DFT results

| compound | symmetry | system | method | remark | result | expt. |
|---|---|---|---|---|---|---|
| Mn2La2O3Te2 | I4/mmm | (100)-plane biaxial strain: -0.8% | HSE06 | - | lowest Γ-point phonon frequency excluding acoustic modes (imaginary reported as negative) 63.22 cm⁻¹ | - |
| ScAgNa2Cl6 | R-3 | - | HSE06 | doubtful: it includes the strain energy of another functional's geometry | mixing energy relative to Na3ScCl6 and Ag3ScCl6 in the R-3 structure 4.124 meV atom⁻¹ | - |
| CCl2F2 | Fdd2 | at 3 GPa | DD-r2SCANH | - | calculated lowest direct bandgap 9.704 eV | - |
| VTiC | R-3m | - | SevenNet-0 (machine-learned potential) | without LO-TO splitting | highest phonon wavenumber at q = 0 (without LO–TO splitting) 549 cm⁻¹ | - |
| InMnO3 | P63/mmc | at 3 GPa | LDA | - | density of states within about 0.2 eV of the Fermi energy 0.169 states/eV per atom; spin polarization near the Fermi level -37.19 %; maximum local spin moment 3.146 μ_B | InMnO3 (P63cm): ordered moment = 3.25 μB (for Mn, at 1.5 K, by neutron diffraction, on a powder) |
| Hg5MgSe4Te2 | P31m | - | PBEsol | doubtful | c-axis κ_lat at 300 K 0.538 W/m-K | - |
| GaBP2 | P-4m2 | +1% axial strain in the [001] direction | HSE06 | - | calculated Eg 1.13 eV | - |
| ThCa2Te4 | Cmmm | - | PBEsol | - | bulk modulus B 27 GPa | - |
| ScO2 | P-1 | +1% axial strain in the [001] direction | r²SCAN | - | first-shell Sc bond distance (max.) 2.314 angstrom; average strain perpendicular to the loading direction -0.329 % | - |
| GaNaO2 | I-42d | -3% biaxial (100) strain at constant perpendicular cell length | r²SCAN | - | strain energy Es 13.91 meV atom⁻¹; average in-plane normal stress (+ tensile, − compressive) -6.167 GPa | - |
| Hf2ZrS3Se3 | P3m1 | at the lattice parameters of ZrPt2S3Se3 | HSE06+D3(BJ) | - | calculated lowest direct bandgap 1.016 eV | - |
| ZnPb2I6 | P-31m | - | rVV10 | - | directional harmonic mean hole mass ⟨1/mh*⟩⁻¹ 0.575 mₑ; modulus of rigidity (Hill average) 6.74 GPa; modulus of elasticity (Hill average) 17.88 GPa; elastic stiffness c11 33.60 GPa; elastic stiffness c12 12.92 GPa | - |
| LiNbO3-type MgTiO3 | R3c | - | PBEsol | - | long-wavelength refractive index n∞ averaged over polarisation directions 2.268; optical anisotropy Δn (ne − no) -0.115 | MgTiO3 (geikielite (hexagonal), R-3): refractive index = 2.19 (mean index) |
| ordered Sn0.5Ge0.5O2 | I41md | - | HSE06 | doubtful: it includes the strain energy of another functional's geometry | mixing energy relative to GeO2 and SnO2 in the P42/mnm structure 49.54 meV atom⁻¹ | - |
| InSbS4 | C2/m | - | r²SCAN | doubtful | electron effective mass 0.63 mₑ | - |
| Bi2Zn2MgCaN6 | P1 | - | WC | doubtful: it includes the strain energy of another functional's geometry | mixing energy relative to CaMg3Bi2N6 and CaZn3Bi2N6 in the P1 structure -3.798 meV atom⁻¹ | - |